| formula | space group | system | functional | remark | result | measured |
|---|---|---|---|---|---|---|
| boron subarsenide (B$_6$As) | #166 | - | diffusion Monte Carlo on cohesion (with LDA's fixed nodes, against r²SCAN) | - | DMC correction to the cohesive energy -0.11 eV per atom | - |
| Sb$_4$SiS$_8$ | #216 | - | hybrid DFT (HSE06) | - | calculated band gap 1.59 eV | - |
| aluminium nitride (AlN) | - | - | diffusion Monte Carlo on cohesion (with LDA's fixed nodes) | - | cohesive energy E$_{coh}$ from diffusion quantum Monte Carlo 5.80 eV per atom | cohesive energy = 267.8 kcal/mol |
| CaCoF$_6$ | #2 | - | r²SCAN+U | the magnetic order is undecided | maximum local magnetic moment 0.90 μ_B; μ$_{0M}$ 0.00 T; ferromagnetic stabilization energy relative to the lowest competing magnetic order 0.0 meV per magnetic atom | - |
| Li$_2$Ta$_4$O$_{11}$ | #167 | - | DFT (r2SCAN) | - | E$_{form}$ -2.98 eV per atom | - |
| chalcopyrite LiInS2 | I-42d | no spin | r²SCAN+rVV10 | - | E$_{form}$ -1.12 eV per atom | - |
| Cs$_2$RbYBr$_6$ | #225 | - | r²SCAN+rVV10 | - | net magnetic moment μ 0.00 Bohr magnetons per atom | - |
| KCoN (012) surface | #14 | - | DFT (r2SCAN) | may be polar | surface energy per unit area 0.47 J m-2 | - |
| MgCdSe$_2$ | #31 | light: 450, lifetime: 1, gap: HSE06, bands: semilocal, hole mobility: 10 | AMSET (on r²SCAN's bands) | with an input set by hand | electron drift mobility in the PV cell 202.3 cm2/V·s | - |
| dialuminum triselenide (Al$_2$Se$_3$) | #9 | (130) slab | DFT (r2SCAN) | - | surface energy per unit area 0.49 J m-2 | - |
| chalcopyrite-type CuPN$_2$ | - | - | AFQMC on cohesion (with the RPA's size correction) | - | auxiliary-field QMC cohesive energy E$_{coh}$ 4.49 eV per atom; relative correlation contribution to the cohesive energy 54 % | - |
| schafarzikite-type CoAs$_2$O$_4$ | - | - | r²SCAN+U | - | mean atomic volume 14.2 Å3/atom | - |
| Ba2BiTaO6 | C2/m | - | DFT (r2SCAN) | - | calculated band gap 2.84 eV | Ba2BiTaO6 (R-3): band gap = 3.2 eV (film, 40 nm, optical absorption) |
| half-Heusler lithium zinc nitride (110) surface | - | - | DFT (r2SCAN) | - | ionization potential 3.57 eV | - |
| Ag2MgGeS4 | P-42m | - | DFT (r2SCAN) | - | mean atomic volume 22.4 Å3/atom | - |
| Na$_2$BaMg(PO$_4$)$_2$ (01$\bar{1}$2) surface | #147 | - | DFT (r2SCAN) | - | surface energy per unit area 0.74 J m-2 | - |